Simulation summary

When rhombohedral Zn3InAlO6 (R3m, No. 160) (under 10 GPa) is calculated with DFT (PBEsol), the volume is 11.2 Å³ per atom.

When trigonal Pb2Hg4S3Te3 (P3m1, No. 156) is calculated with DFT (PBEsol), the volume is 33.2 Å³ per atom.

Measurements on Ni (Fm-3m) find a volume of 10.94 Å³/atom (293 K, diffraction). When hcp Ni (P63/mmc) is calculated with ADP (force field), the volume is 10.9 Å³ per atom.

We ran WC on tetragonal SnSeN2S (I-4m2, No. 119) and found that its volume is 16.1 Å³ per atom.

When orthorhombic Fe2PtNi5 (Pmmm, No. 47) ((100) in-plane biaxial strain of -2.4%) is calculated with EAM (force field), the volume is 11.1 Å³ per atom.

We ran rev-vdW-DF2 on monoclinic SnGeSSe (Pm, No. 6) and found that its volume is 24.1 Å³ per atom.

We ran r2SCAN meta-GGA on orthorhombic WTi3Si4 (Pmm2, No. 25) (under 8 GPa) and found that its volume is 14.1 Å³ per atom.

We ran DFT (PBE) on rhombohedral Ru2RhNiAl4 (R-3m, No. 166) and found that its volume is 13.2 Å³ per atom.

Measurements on unstrained BaHgO2 (P6322) find a volume of 20.59 Å³/atom (diffraction). When rhombohedral BaHgO2 (R-3m, No. 166) (under uniaxial strain of +0.8% in the [1-100] direction) is calculated with DFT-LDA, the volume is 22.0 Å³ per atom.

When In5GaP6 (Cm) is calculated with PET-MAD-S 1.6 (machine-learned potential), the volume is 24.7 Å³ per atom.

We ran DFT (PBE) on hexagonal TaVN2 (P-6, No. 174) (under 3 GPa) and found that its volume is 10.4 Å³ per atom.

When orthorhombic InAuO (Cmme, No. 67) is calculated with DFT (PBEsol), the volume is 19.7 Å³ per atom.